Computed values

At the r²SCAN+U level, CsCuO₂ (Cmcm) (temperature: 300) shows a phonon thermal conductivity κph in the direction where it is highest, from the Boltzmann equation with r2SCAN+U at room temperature of 11.67 W m-1 K-1, an average lattice thermal conductivity of the isotopically pure crystal at room temperature (BTE, r2SCAN+U) of 4.76 W m-1 K-1, a relative weight of four-phonon processes in the scattering of heat-conducting phonons at room temperature (r2SCAN+U Boltzmann transport) of 17.6 %, a mean free path at which the normalized cumulative κph reaches 0.5 at room temperature in r²SCAN+U BTE calculations of 8.6 nm, a κL along a at room temperature (BTE, r2SCAN+U) of 1.13 W m-1 K-1 and a lattice contribution to the thermal conductivity along b at room temperature (Peierls–Boltzmann equation, r2SCAN with a Hubbard U correction) of 1.20 W m-1 K-1. According to r²SCAN+U, TiV2O7 (Pna21) (temperature: 300) has a phonon thermal conductivity κph in the direction where it is highest, from the Boltzmann equation with r2SCAN+U at room temperature of 1.87 W m-1 K-1, an average lattice thermal conductivity of the isotopically pure crystal at room temperature (BTE, r2SCAN+U) of 1.76 W m-1 K-1, a relative weight of four-phonon processes in the scattering of heat-conducting phonons at room temperature (r2SCAN+U Boltzmann transport) of 22.4 %, a mean free path at which the normalized cumulative κph reaches 0.5 at room temperature in r²SCAN+U BTE calculations of 11.8 nm, a κL along a at room temperature (BTE, r2SCAN+U) of 1.79 W m-1 K-1 and a lattice contribution to the thermal conductivity along b at room temperature (Peierls–Boltzmann equation, r2SCAN with a Hubbard U correction) of 1.87 W m-1 K-1. At the DFT-r2SCAN level, the (102) surface of Na2Cd3SnO6 (Fddd) shows a surface energy σ of 0.90 J/m^2. At the r²SCAN+U level, Ni₂O₃ (C2/m) shows a largest site-resolved magnetic moment of 1.65 μ_B, a spontaneous magnetization of 0.00 T and an energy advantage of parallel spin alignment over the best alternative arrangement of -13 meV per magnetic atom. According to DFT-r2SCAN, BaLaY₃Si₃O₁₃ (P6₃) has a formation enthalpy of -3.53 eV atom⁻¹. According to r²SCAN+rVV10, Mg₂In₂S₅ (P-3m1) has a highest principal lattice thermal conductivity (LTC) at room temperature from an r2SCAN phonon BTE calculation of 7.93 W m-1 K-1. At the r²SCAN with spin-orbit coupling level, InAl3Sb4 (P3m1) shows a relative weight of the Rashba component in the r2SCAN conduction-band-edge spin texture of 100 %, a r²SCAN single-axis weight of the spin polarisation at the bottom of the conduction band of 50 %, an overall proportion of CBM spin polarization along one axis from r2SCAN of 50 % and a valley splitting at the valence band maximum (r2SCAN) of 0.000 meV. Measurements on TaON (P21/c) find a volume of 10.76 Å³/atom (diffraction). According to DFT-r2SCAN, beta-TaON has a V/N of 10.7 Å3/atom.